When antiperovskite Ca₃NP (Pnma) is calculated with GGA-PBEsol, the mean atomic volume is 20 Å^3/atom. Experimentally, Ca3NP (Pm-3m) has a volume of 21.16 Å³/atom (diffraction).
When monoclinic Zn₂TeSe (Cm) is calculated with r²SCAN, the mean atomic volume is 26 Å^3/atom.